Calculated properties

As measured, unstrained NbN (fcc, Fm-3m) has a resistivity of 78 μΩ cm. When anti-NiAs-type niobium(III) nitride (+2.4% biaxial strain in the (0001) plane, other dimensions held) is calculated with r²SCAN, the electron-phonon resistivity at 300 K is 21.1 μΩ-cm. When double perovskite WCdBa<sub>2</sub>O<sub>6</sub> is calculated with PBEsol, the volume is 14.5 Å3/atom. When ordered Hf<sub>0.5</sub>Zr<sub>0.5</sub>VN<sub>2</sub> in #123 is calculated with PBEsol, the total magnetic moment per atom is 0.23 μ_B/atom. As measured, MgAl2O4 (Fd-3m) has a thermal conductivity of 15 W/(m K) (ceramic). We ran PET-OMAD-S+D3(BJ) (machine-learned potential) on normal spinel magnesium aluminium oxide and found that its direction-averaged lattice contribution to the thermal conductivity at 300 K is 34.10 W/(m K) and its mean κ<sub>lat</sub> of the monoisotopic crystal at T = 300 K is 34.56 W/(m K). Experiment gives Mg2Ge (Fm-3m) a bulk modulus of 54.6 GPa (Voigt average from measured stiffnesses). We ran PET-OMAD-S (machine-learned potential) on antifluorite dimagnesium germanide in #225 and found that its bulk modulus B<sub>0</sub> is 49 GPa. We ran PBE+D3 on InBN<sub>2</sub> in #115 (-1% biaxial strain in the (001) plane) and found that its E<sub>strain</sub> is 2.499 meV atom⁻¹ and its mean in-plane stress σ<sub>∥</sub> (positive = tensile) is -3.768 GPa. We ran PBEsol on InGa3Sb4 in P-4m2 and found that its volume is 30.1 Å3/atom. When ZrW2 in Fd-3m is calculated with PBE, the ΔE<sub>f</sub> is -0.14 eV/atom. When Al<sub>5</sub>RhMoW in #123 is calculated with PET-OMat-S (machine-learned potential), the elastic stiffness coefficient c<sub>44</sub> is 69.67 GPa, the ν<sub>H</sub> is 0.315, the polycrystalline longitudinal sound velocity is 5.847 km/s, the speed of sound (shear waves, polycrystal) is 3.041 km/s and the Θ<sub>D</sub> (elastic) is 409.9 K. When W<sub>2</sub>Nb in #139 is calculated with LDA, the bulk modulus B<sub>0</sub> is 285 GPa. We ran PBEsol on zinc-blende aluminium arsenide and found that its direction-averaged hole mass m<sub>h</sub> (harmonic mean) is 0.232 m_0. When B2 CoAl in Pm-3m (+2.25% uniaxial strain along [110]) is calculated with SevenNet-l3i5 (machine-learned potential), the volume is 11.7 Å3/atom. In experiments on unstrained BaS (NaCl structure, Fm-3m), the smallest direct gap is 3.94 eV (2 K, at X). We ran PBE0 on B1 barium monosulfide (+1.5% biaxial strain in the (111) plane, other dimensions held) and found that its calculated minimum direct energy gap is 4.126 eV. Experimentally, unstrained InP (F-43m) has a band gap of 1.29 eV (298 K). We ran GW (G0W0 from LDA) on zinc-blende InP in F-43m (+0.75% biaxial strain in the (001) plane) and found that its calculated minimum direct energy gap is 1.147 eV. Experiment gives CuI (F-43m) a volume of 29.08 Å³/atom (diffraction). When γ-cuprous iodide in #216 is calculated with MS2, the volume is 26.8 Å3/atom. We ran r²SCAN on cubic barium dichloride and found that its calculated minimum direct energy gap is 6.096 eV.